Computed values

[r2SCAN] In₂Ir₂O₇ in Fd3̄m: formation energy = -1.32 eV per atom
[r2SCAN] wurtz-stannite Li₂CdSiS₄: formation energy = -1.14 eV per atom
[r²SCAN+rVV10] TeO₂ (tellurium dioxide) in Pmc2₁: formation energy = -1.08 eV per atom; vs observed: TeO2 (P43212): formation enthalpy -321.6 kJ/mol, or -1.111 eV/atom (combustion calorimetry)
[r²SCAN+U] Magnéli phase V₅O₉: formation energy = -2.50 eV per atom; vs observed: formation enthalpy -2.5025 eV/atom (298 K)